DFT results

Task: estimate the hybrid DFT (HSE06) result for BeCd6Te7 (R3).
Answer: mean electron effective mass 0.11 m_e

Q: What does r2SCAN+rVV10 give for H4GeNI3 (R3) (remark: doubtful: it relaxed to a cell whose proportions differ from the given one's by over 8%)?
A: The volume is 22.9 Å³/atom.

Q: What does rigid-ion Morse (force field) give for MgAl₂O₄ (R3m) (-2.4% uniaxial strain parallel to [112̄0])?
A: The volume is 9.3 Å³/atom.
Measurements on unstrained MgAl2O4 (Fd-3m) find a volume of 9.42 Å³/atom (diffraction).

Task: estimate the DFT (PBEsol) result for MnPdCo₃Ni₃ (Amm2).
Answer: density of states within about 0.2 eV of the Fermi level 1.269 states/eV per atom, spin polarisation near the Fermi level -42.80 % and largest spin moment on one atom 3.007 μB

Task: estimate the N12 result for CuCrTe2 (Cm) (remark: not the ground state).
Answer: net magnetic moment 0.00 μB/atom

Task: estimate the hybrid DFT (HSE06) result for Mg₄ZnSSe₄ (P1) (-3% uniaxial strain parallel to [001]).
Answer: longest distance from S to its first shell of neighbours 2.461 Å and mean transverse strain 1.009 %

Task: estimate the rev-vdW-DF2 result for VOCl₂ (C2/m) (remark: doubtful: it relaxed to a cell whose proportions differ from the given one's by over 8%).
Answer: volume 18.2 Å³/atom

Task: estimate the DFT (r2SCAN) result for Y₂Ni₃ZnGe₄ (P4̄m2) (4 GPa).
Answer: lattice constant a 4.015 Å, lattice constant c 9.764 Å, density 7.489 g/cm³, mean distance to the nearest neighbour 2.482 Å, shortest distance from Ge to its first shell of neighbours 2.294 Å and longest distance from Ge to its first shell of neighbours 2.448 Å